Computed values

Task: estimate the B3LYP result for neutral O at an interstitial site in Na2PdH4 [I4/mmm, tetragonal] (28-atom cell).
Answer: calculated widest gap near the Fermi level 3.941 eV and calculated gap between filled and empty levels 3.941 eV

Q: What does PBEsol give for Cr substituting for Nb in NbAs2 (niobium diarsenide) [C2/m, monoclinic] (10% Cr) (remark: doubtful)?
A: The net spin moment of the cell is 0.416 μB and the largest spin moment on one atom is 0.413 μB.

Task: estimate the LDA result for Sn substituting for In in Sc2InSe [R-3m] (1 in 7).
Answer: density of states within about 0.4 eV of the Fermi level 0.503 states/eV per atom

Q: What does PBEsol give for Ta2CrWN2 [P4mm]?
A: The bulk modulus is 336 GPa.

Task: estimate the vdW-DF2 result for NbPtPd4 [Cmmm, orthorhombic].
Answer: volume 17 Å³/atom

Task: estimate the r2SCAN result for a neutral Hf interstitial in HfNbNiSi2 [C2/m] (30-atom cell, from the pure elements).
Answer: defect formation energy 5.1 eV

Q: What does r2SCAN+D3(BJ)-ATM give for Bi substituting for Se (next to 2 Pt and 1 Sn) in SnPtSe4 [C2/m, monoclinic] (1 in 24)?
A: The substitution energy is 1.1 eV.

Q: What does HSE06 give for Li4IrO5(100) surface [I4/m, tetragonal] (9.9 Å film)?
A: The calculated band gap is 0.0 eV.

Q: What does DD-RSH-CAM give for chalcopyrite cadmium silicon diarsenide?
A: The calculated widest gap near the Fermi level is 1.260 eV and the calculated gap between filled and empty levels is 1.260 eV.
When CdSiAs2 (I-42d) is measured, the band gap is 1.6 eV.

Task: estimate the HSE06 result for a neutral vacancy on the Hf sublattice (next to 5 Ge, 6 Hf and 4 Ti) in Hf5Ti5Ge6 [Amm2, orthorhombic] (32-atom cell).
Answer: density of states within about 0.4 eV of the Fermi level 0.389 states/eV per atom

Q: What does SevenNet-0 (machine-learned potential) give for Sc2Ti2Ni8AlGa3 [Cm, monoclinic]?
A: The volume is 14 Å³/atom.

Q: What does r2SCAN give for Zr substituting for Ti (site 3 of 3) in MgTi5N6 [C2/m] (1 in 15)?
A: The density of states within about 0.4 eV of the Fermi level is 0.307 states/eV per atom.

Q: What does HSE06 give for a neutral As vacancy (site 6 of 7) in In3GaAl3As7 [Imm2] (28-atom cell)?
A: The calculated widest gap near the Fermi level is 0.666 eV and the calculated gap between filled and empty levels is 0.000 eV.

Q: What does r2SCAN give for Cd substituting for In in In2Se (diindium selenide) [P-3m1, trigonal] (1 in 18) (remark: doubtful)?
A: The density of states within about 0.4 eV of the Fermi level is 0.261 states/eV per atom.

Task: estimate the HSE12 result for Fe substituting for Au in Sr2CoAuN [P4/mmm, tetragonal] (1 in 6).
Answer: net spin moment of the cell 4.486 μB and largest spin moment on one atom 3.196 μB

Q: What does r2SCAN give for the (010) surface of BaCo2Ga5 [Immm] (17.2 Å film)?
A: The surface energy is 1.1 J/m2.

Task: estimate the PBEsol result for Al substituting for Zn in Zr2CoZn [P4/mmm, tetragonal] (1 in 8).
Answer: lattice constant a 3.217 Å, lattice constant c 6.490 Å, mean distance from the doped site to its 8 nearest neighbours 2.876 Å and change in volume per atom 0.434 %

Task: estimate the r2SCAN+rVV10 result for TiVO4 [P-1].
Answer: largest spin moment on one atom 0.766 μB

Task: estimate the PBEsol result for CoRh4PtNi2 [Cm].
Answer: density of states within about 0.4 eV of the Fermi level 1.449 states/eV per atom, spin polarisation near the Fermi level -14.41 %, largest spin moment on one atom 1.832 μB and energy of mixing from Co5PtNi2 and Rh5PtNi2 in the Cm structure 11.13 meV/atom

Task: estimate the vdW-DF3-opt1 result for Ag substituting for Cu in BaCu2O2 [I4_1/amd, tetragonal] (1 in 12).
Answer: calculated widest gap near the Fermi level 1.429 eV and calculated gap between filled and empty levels 1.429 eV

Q: What does r2SCAN give for Gd2Si2O7 [P21/c]?
A: The largest spin moment on one atom is 6.921 μB.

Task: estimate the PBEsol result for Pt2GeSi [Pmc2_1, orthorhombic].
Answer: density of states within about 0.4 eV of the Fermi level 0.261 states/eV per atom

Task: estimate the r2SCAN+SOC result for V5Ir(010) surface [Cmmm, orthorhombic] (18.7 Å film).
Answer: work function 4.8 eV

Q: What does PBEsol give for Ti4IrCo [P4/mmm, tetragonal]?
A: The density of states within about 0.4 eV of the Fermi level is 0.766 states/eV per atom, the spin polarisation near the Fermi level is -0.03 % and the largest spin moment on one atom is 0.101 μB.